compound  space group  case  lab value  theory  remark  top zone-centre optical mode [1/cm]
Co4Rh  I4/m  -  -  SevenNet-l3i5 (machine-learned potential)  without LO-TO splitting  268
HgZn₄S₄Te  R3m  -  -  PBEsol  without LO-TO splitting  332
intermetallic RhPd₂Sn  P4/mmm  in the unit cell of RhNi₂Sn  -  HSEsol  without LO-TO splitting  306
InAlBP₃  Cm  -  -  r²SCAN  without LO-TO splitting  678
potassium tin aluminum fluoride (KSnAlF₆)  P1  -  -  PBEsol  without LO-TO splitting  603
Sc₂SiS  R3̄m  -  -  PBEsol  without LO-TO splitting  382
silver thallium telluride (AgTlTe)  Pnma  -  -  PBEsol  without LO-TO splitting  142
β-Si3N4  P63/m  +2.25% shear strain between [0001] and [11-20]  unstrained Si3N4 (P63/m): highest zone-centre phonon 1047 cm⁻¹ (Raman)  PBEsol  without LO-TO splitting  1040
SnSb₂Te₄  R3̄m  (0001) biaxial strain, ε = -2.4%  unstrained SnSb2Te4 (R-3m): highest zone-centre phonon 160.9 cm⁻¹ (Raman scattering)  r2SCAN+rVV10  without LO-TO splitting  177
La2Pt3Si  Pmm2  -  -  PBEsol  without LO-TO splitting  361
barium cadmium oxide (Ba₂CdO₃)  P3̄m1  -  -  PBEsol  without LO-TO splitting  406
intermetallic ScLaPt₂Al₂  P3̄m1  at 12 GPa  -  HSE06  without LO-TO splitting  368